Calculated properties

According to DFT-PBEsol, weberite-type La3TaO7 (Cmcm) (-2% uniaxial strain along [010]) has a calculated lowest direct bandgap of 3.502 eV. As measured, unstrained La3TaO7 (orthorhombic weberite, Cmcm) has a band gap of 4.6 eV. According to hybrid DFT (HSE06), bct Si (I4/mmm, No. 139) has a calculated lowest direct bandgap of 0.984 eV. Measurements on Si (phase not stated) find a smallest direct gap of 3.4 eV (4.2 K, at Γ point). At the hybrid DFT (HSE06) level, ordered Ge0.25Si0.75 (P3m1, No. 156) (at 4 GPa) shows a calculated lowest direct bandgap of 1.511 eV. According to PBE0, NaKRbAs (F-43m, No. 216) has a calculated lowest direct bandgap of 1.788 eV. At the HISS level, layered NbLiO2 ((10-10) plane strained biaxially by +2%) shows a calculated lowest direct bandgap of 2.520 eV, an E_strain of 8.660 meV atom⁻¹ and an average in-plane stress (tensile positive) of 7.153 GPa. At the HISS+SOC level, Ta2Sr2O7 (Cmcm, No. 63) (at 20 GPa) shows a calculated lowest direct bandgap of 4.635 eV. When Ta2Sr2O7 (Cmcm) at ambient pressure is measured, the band gap is 4.5 eV. At the DD-PBE0 level, KNaHfF6 (P312) shows a calculated lowest direct bandgap of 13.65 eV. At the MS0 level, Zn2MgS3 (I-4m2, No. 119) (sheared by +2.25% between the [001] and [110] axes) shows a calculated lowest direct bandgap of 3.103 eV. At the LAK level, SrSnSeTe (Pmm2) shows a calculated lowest direct bandgap of 0.804 eV. At the DFT-PBEsol level, HgRbKTe (F-43m, No. 216) shows a calculated lowest direct bandgap of 1.857 eV. At the hybrid DFT (HSE06) level, Zr2LaKO6 (Imm2, No. 44) shows a calculated lowest direct bandgap of 5.355 eV. At the DD-RSH-CAM level, wurtzite ZnTe (P6_3mc, No. 186) (sheared by +1.12% between the [0001] and [1-100] axes) shows a calculated lowest direct bandgap of 2.475 eV. In experiments on ZnTe (P63mc), the band gap is 2.3 eV (nanostructure, micro-photoluminescence of single nanowires at room temperature). At the hybrid DFT (HSE06) level, Zn3CdMg2Te6 (P3m1, No. 156) shows a calculated lowest direct bandgap of 2.077 eV. According to DD-RSH-CAM, BiCdSr2Sb (Cmc2_1, No. 36) has a calculated lowest direct bandgap of 0.789 eV. According to hybrid DFT (HSE06), TaLiS3 (R3c, No. 161) has a calculated lowest direct bandgap of 1.656 eV. According to DFT-PBEsol, Ca3SeC3 (P-6m2, No. 187) (under uniaxial strain of -2.25% in the [0001] direction) has a calculated lowest direct bandgap of 1.933 eV. According to DD-r2SCANH, GaAl2PAs2 (I-4m2) (+2% uniaxial strain along [001], other dimensions held) has a calculated lowest direct bandgap of 2.295 eV. According to DFT (r2SCAN), TlIn2RbSe4 (P-6m2, No. 187) ((10-10) plane strained biaxially by +1%) has a calculated lowest direct bandgap of 1.463 eV. According to HSE12s, PbRhZrLi (F-43m, No. 216) (same cell size and shape as LiZrRhSn) has a calculated lowest direct bandgap of 2.295 eV. At the HSE06+D3 level, 3R-WS2 shows a calculated lowest direct bandgap of 2.401 eV. In the lab, it shows a smallest direct gap of 2.06 eV (3R, 77 K, A exciton transition energy, exciton binding not added). According to RS-DDH, Pb3Mg2BaS6 (C2/m, No. 12) has a calculated lowest direct bandgap of 1.837 eV. At the hybrid DFT (HSE06) level, MgZn2O3 (I-4m2) (at 10 GPa) shows a calculated lowest direct bandgap of 3.363 eV. In experiments on MgZn2O3 (alloy, P63mc), the band gap is 3.99 eV (film, optical transmission). At the HISS level, MgS (Pmmn) shows a calculated lowest direct bandgap of 4.978 eV. According to r2SCAN0, ordered InP0.25As0.75 (Pm, No. 6) has a calculated lowest direct bandgap of 1.497 eV. At the hybrid DFT (HSE06) level, PbSi5C6 (P-4m2, No. 115) shows a calculated lowest direct bandgap of 1.716 eV. At the GW (G0W0 from HSE06) level, Ga2Ba3O6 (I4/mmm, No. 139) shows a calculated lowest direct bandgap of 3.322 eV. At the hybrid DFT (HSE06) level, YCuSeTe (R-3m) (on the lattice of LaCuSeTe) shows a calculated lowest direct bandgap of 1.867 eV. At the DFT-PBEsol level, MgMoN2 (P63/mmc) (-2% uniaxial strain along [0001]) shows a calculated lowest direct bandgap of 1.555 eV. At the evGW0@r2SCAN level, CdBa2B2O6 (C2/m, No. 12) shows a calculated lowest direct bandgap of 5.589 eV. According to PBEsol+D3, Na2SrPbI6 (R3) has a calculated lowest direct bandgap of 3.334 eV. According to TASK, CsScS2 (R-3m) has a calculated lowest direct bandgap of 3.449 eV. At the PBE0 level, CdI2-type HfSe2 (-2.4% strain along [11-20], no Poisson relaxation) shows a calculated lowest direct bandgap of 2.735 eV. In the lab, unstrained HfSe2 (1T, P-3m1) shows a smallest direct gap of 2.02 eV (reflectivity).